First-principles data

[DFT-PBE] Zn2SbBr [R-3m]: bulk modulus B = 53 GPa
[PW91] PtPdGeSi [Pm], -4.5% isotropic strain within the (100) plane (remark: doubtful: it includes the strain energy of another functional's geometry): strain-induced change in total energy = 47.55 meV atom⁻¹
[PBE0@PBE] HfSrC3N6 [R3]: theoretical min. direct gap = 5.797 eV
[PBE+D3(BJ)] Re4S5Se3 [Pm], -3% isotropic strain within the (001) plane: theoretical Eg = 0.00 eV
[hybrid DFT (HSE06)] LiBiHfSnO6 [F-43m], at 9 GPa: theoretical Eg = 2.58 eV
[DFT-PBE] Re4Te7S [Cm]: density of electronic states g(E) within roughly 0.4 eV on either side of the Fermi level = 0.338 states/eV per atom
[MACE-MPA-0+D3(BJ) (machine-learned potential)] Sc2Si2O7 [P2_1/m]: cell volume per atom = 11.3 A^3/atom [measured: Sc2Si2O7 (C2/m): volume = 11.47 Å³/atom (diffraction)]
[DFT-PBEsol] Sn6Ni2Co [I4/mmm], -0.8% isotropic strain within the (001) plane: cell volume per atom = 19.4 A^3/atom
[DFT (LDA)] Al5CuCo [Cm], under uniaxial strain of +1.2% in the [010] direction: density of electronic states g(E) within roughly 0.2 eV on either side of the Fermi level = 0.354 states/eV per atom, strain-induced change in total energy = 1.248 meV atom⁻¹, applied uniaxial stress (σ > 0 for tension) = 2.423 GPa
[PET-OMat-S (machine-learned potential)] Nb2ZrHf2N5 [R3m]: cell volume per atom = 11.5 A^3/atom
[PBE+D3(BJ)] SbTaC2 [P63mc]: formation energy = 0.68 eV/atom
[DFT-PBEsol] Hf4CN [I-4m2], -2.25% isotropic strain within the (001) plane: a = 4.373 Å, length of lattice vector c = 9.525 Å, volumetric mass density = 13.49 g/cm³, average nearest-neighbour interatomic distance = 2.191 Å, minimum first-shell coordination distance d_min of C = 2.192 Å, longest C bond length in the first coordination shell = 2.244 Å
[Tersoff (force field)] R8 Ge [R-3]: relative energy vs. the P63/mmc polymorph = 387.1 meV atom⁻¹
[DFT (r2SCAN)] MoTiN2 [P3m1]: theoretical Eg = 0.00 eV
[DFT-PBEsol] InSc2YN4 [I-4m2]: volumetric mass density = 5.884 g/cm³, average nearest-neighbour interatomic distance = 2.237 Å, a = 4.624 Å, length of lattice vector c = 9.232 Å, mean distance d_avg of the 6 nearest atoms from the In site = 2.349 Å
[HSE06@PBE] BiLi2SbO6 [R3]: theoretical min. direct gap = 3.421 eV
[PBE+D3(BJ)] SnHfS4 [P-3m1], -1.2% isotropic strain within the (0001) plane: a = 3.593 Å, length of lattice vector c = 11.67 Å, volumetric mass density = 5.417 g/cm³, average nearest-neighbour interatomic distance = 2.550 Å, minimum first-shell coordination distance d_min of Sn = 2.562 Å, longest Sn bond length in the first coordination shell = 2.562 Å
[PBEsol+D3(BJ)] HgNO3 [R3m]: density of electronic states g(E) within roughly 0.2 eV on either side of the Fermi level = 0.239 states/eV per atom
[DFT (r2SCAN)] LaMn3Si2 [P6/mmm], spins ferromagnetic: density of electronic states g(E) within roughly 0.4 eV on either side of the Fermi level = 0.699 states/eV per atom, spin polarization near the Fermi level = -33.14 %, max. atomic spin moment ms = 2.772 μ_B
[rev-vdW-DF2+U] ZnMgTe2 [Cm]: theoretical min. direct gap = 1.635 eV
[MACE-MPA-0 (machine-learned potential)] Heusler AlRu2Ta: polycrystalline P-wave velocity = 6.509 km s⁻¹, polycrystalline transverse sound velocity = 3.548 km s⁻¹, Debye temperature from elastic constants = 480.3 K
[LDA (VWN)] 1T-TiSe2 [P-3m1], external pressure of 1.5 GPa: density of electronic states g(E) within roughly 0.2 eV on either side of the Fermi level = 0.327 states/eV per atom, Fermi-surface average of vF = 4.460 10⁵ m/s
[DFT (r2SCAN)] NiAs-type MoN [P63/mmc], +1.5% biaxial strain in the (11-20) plane: lattice strain perpendicular to the (11-20) planes = -1.074 %
[DFT-PBEsol] pyrochlore Ti2Lu2O7 [Fd-3m]: cell volume per atom = 11.2 A^3/atom
[DFT-PBE] CuKSeO6 [P312], external pressure of 12 GPa (remark: doubtful): theoretical Eg = 0.76 eV
[DFT-PBEsol] ZrHf3O8 [Amm2]: electron band mass = 0.85 m0
[PET-OMAD-S (machine-learned potential)] Al2Cd2Li [P4/nmm]: formation energy = 0.07 eV/atom
[PET-OMAD-S (machine-learned potential)] Hf3Zr3Al6C10 [P-3m1], -3% uniaxial strain along [0001]: strain-induced change in total energy = 11.07 meV atom⁻¹, applied uniaxial stress (σ > 0 for tension) = -10.16 GPa
[DFT-PBE] Hf3SrBa2O9 [P-3m1]: volumetric mass density = 7.892 g/cm³, average nearest-neighbour interatomic distance = 2.260 Å, a = 5.914 Å, length of lattice vector c = 7.238 Å, mean distance d_avg of the 3 nearest atoms from the Hf site = 2.089 Å
[PET-MAD-S 1.6 (machine-learned potential)] Si4Ge3Sn [Cm], under uniaxial strain of +1.6% in the [010] direction: cell volume per atom = 22.9 A^3/atom
[DFT-PBEsol] 4H-SiC, (10-10) biaxial strain, ε∥ = +1%, ε⊥ = 0: strain-induced change in total energy = 3.601 meV atom⁻¹, mean in-plane stress σ∥ (positive = tensile) = 5.549 GPa
[PET-OMat-S (machine-learned potential)] Ge3Sn3N8 [P-6]: second-order elastic constant C44 = 40.69 GPa, Poisson's ratio (Voigt–Reuss–Hill average) = 0.273, Vickers hardness predicted by an empirical model = 7.458 GPa, polycrystalline P-wave velocity = 5.340 km s⁻¹, polycrystalline transverse sound velocity = 2.983 km s⁻¹, Debye temperature from elastic constants = 404.0 K